Crystal	Symmetry	Case	Functional	Average volume per atom [Å³/atom]	experiment
hexagonal AgAlY	No. 189	-	HSE12s	21.5	-
tetragonal MoW7	No. 123	-	GFN1-xTB (tight binding)	17.2	-
tetragonal AgAlCuInSe4	No. 82	-	PBEsol+U	24.1	-
tetragonal Ge2Pd3RuSi2	No. 99	biaxially strained by +1.5% in the (001) plane	GGA-PBEsol	14.6	-
hexagonal As3B2Ga	No. 186	biaxially strained by +0.5% in the (0001) plane	PET-OMat-S (machine-learned potential)	17.0	-
CrB-type vanadium monoboride	-	-1.5% uniaxial deformation along [100]	r²SCAN	8.9	unstrained VB (Cmcm): volume = 9.43 Å³/atom (diffraction)
orthorhombic CoPd2Pt	No. 25	-	HSEsol	14.1	-
tetragonal Cr8Ru	No. 139	biaxially strained by +1.5% in the (001) plane	r²SCAN	11.8	-
triclinic C7H7ClN2S	No. 2	under 2 GPa	HSE06+D3	10.2	C7H7ClN2S (P-1) at ambient pressure: volume = 11.51 Å³/atom (100 K, diffraction)
tetragonal InTe	I4/mcm	+2.4% uniaxial strain along [001]	DFT-LDA	29.2	unstrained InTe (Fm-3m): volume = 29.22 Å³/atom (diffraction)
tetragonal Ba2GeO6Zr	No. 123	-	revTPSS	13.3	-
La4Pd3Rh	P-1	-1% biaxial strain in the (001) plane	r²SCAN	25.0	-